C26H6F10N2 (P-1): calculated and measured properties

Volume
- expt.: 11.74 Å³/atom (100 K, diffraction)
- calculated, r2SCAN+rVV10: 11.22 Å³/atom